GeSi<sub>11</sub> (C222) by optB86b-vdW -> theoretical maximum bandgap in the neighbourhood of the Fermi energy 0.576 eV, theoretical energy of the lowest unoccupied state relative to the highest occupied state 0.576 eV
As<sub>4</sub>Ca<sub>5</sub>P<sub>4</sub> (C2/m), Sn incorporated on the As sublattice (SnAs), site fraction 1/8 by r2SCAN50 (remark: doubtful) -> theoretical maximum bandgap in the neighbourhood of the Fermi energy 2.476 eV, theoretical energy of the lowest unoccupied state relative to the highest occupied state 2.476 eV, net magnetic moment of the simulation cell (spin only) 1 μ_B
beta-C<sub>2</sub>O<sub>4</sub>Zn, Cd incorporated on the Zn sublattice (CdZn), site fraction 1/4 by DD-r2SCANH -> theoretical maximum bandgap in the neighbourhood of the Fermi energy 6.970 eV, theoretical energy of the lowest unoccupied state relative to the highest occupied state 6.970 eV
Al<sub>2</sub>AsIn<sub>3</sub>Sb<sub>4</sub> (C2), neutral vacant In site (VIn) (next to 4 Sb), 30-atom host supercell by hybrid DFT (HSE06) -> theoretical maximum bandgap in the neighbourhood of the Fermi energy 0.766 eV, theoretical energy of the lowest unoccupied state relative to the highest occupied state 0.000 eV
As<sub>3</sub>Be<sub>2</sub>PSn<sub>2</sub> (C2) by DFT (LDA) -> theoretical maximum bandgap in the neighbourhood of the Fermi energy 0.664 eV, theoretical energy of the lowest unoccupied state relative to the highest occupied state 0.664 eV
CaClO<sub>2</sub>Y (C2/m), Br incorporated on the Cl sublattice (BrCl), site fraction 1/6 by hybrid DFT (HSE06) -> theoretical maximum bandgap in the neighbourhood of the Fermi energy 5.527 eV, theoretical energy of the lowest unoccupied state relative to the highest occupied state 5.527 eV
Cu<sub>3</sub>Na<sub>2</sub>P<sub>2</sub>Rb (R-3m) by hybrid DFT (HSE06) -> theoretical maximum bandgap in the neighbourhood of the Fermi energy 1.319 eV, theoretical energy of the lowest unoccupied state relative to the highest occupied state 1.319 eV
NaO<sub>6</sub>RuSr<sub>3</sub> (R-3c), Fe incorporated on the Ru sublattice (FeRu), site fraction 1/4 by hybrid DFT (HSE06) (remark: not the ground state) -> theoretical maximum bandgap in the neighbourhood of the Fermi energy 2.614 eV, theoretical energy of the lowest unoccupied state relative to the highest occupied state 2.614 eV, net magnetic moment of the simulation cell (spin only) 12 μ_B, highest spin magnetic moment among all atomic sites 2.901 μ_B
Al<sub>3</sub>P<sub>2</sub>Sb (P-4m2) by r2SCAN+rVV10 -> theoretical maximum bandgap in the neighbourhood of the Fermi energy 0.867 eV, theoretical energy of the lowest unoccupied state relative to the highest occupied state 0.867 eV
Al<sub>4</sub>CdSSb<sub>4</sub> (R3m) by hybrid DFT (HSE06) -> theoretical maximum bandgap in the neighbourhood of the Fermi energy 1.334 eV, theoretical energy of the lowest unoccupied state relative to the highest occupied state 1.334 eV
GeO<sub>6</sub>Pd<sub>2</sub>, neutral vacant O site (VO) (next to 3 Pd) in a sheet, 27-atom host supercell by DFT (r2SCAN) -> theoretical maximum bandgap in the neighbourhood of the Fermi energy 0.987 eV, theoretical energy of the lowest unoccupied state relative to the highest occupied state 0.987 eV
Li6CuB4O10 (P1), neutral O vacancy (site 8 of 10), 42-atom cell by TPSS -> theoretical maximum bandgap in the neighbourhood of the Fermi energy 2.197 eV, theoretical energy of the lowest unoccupied state relative to the highest occupied state 0.992 eV
LaRbS2 (R-3m, rhombohedral), neutral rubidium-site vacancy, 28 atoms per supercell by hybrid DFT (HSE06) -> theoretical maximum bandgap in the neighbourhood of the Fermi energy 3.548 eV, theoretical energy of the lowest unoccupied state relative to the highest occupied state 0.000 eV, net magnetic moment of the simulation cell (spin only) 0.999 μ_B, highest spin magnetic moment among all atomic sites 0.073 μ_B [experimental value: LaRbS2 (R-3m): band gap = 3.84 eV (doped, band edge in photoluminescence excitation)]
Mg<sub>2</sub>STe<sub>3</sub>Zn<sub>2</sub> (Pm), P incorporated on the S sublattice (PS), site fraction 1/4 by hybrid DFT (HSE06) -> theoretical maximum bandgap in the neighbourhood of the Fermi energy 2.353 eV, theoretical energy of the lowest unoccupied state relative to the highest occupied state 0.000 eV
As<sub>2</sub>In<sub>7</sub>N<sub>2</sub>P<sub>3</sub> (Cm) by B3LYP -> theoretical maximum bandgap in the neighbourhood of the Fermi energy 0.545 eV, theoretical energy of the lowest unoccupied state relative to the highest occupied state 0.545 eV
Al<sub>3</sub>InP<sub>2</sub>Sb<sub>2</sub> (Cmm2), neutral Al antisite on the In site (AlIn), 32-atom host supercell by r2SCAN+rVV10 -> theoretical maximum bandgap in the neighbourhood of the Fermi energy 0.836 eV, theoretical energy of the lowest unoccupied state relative to the highest occupied state 0.836 eV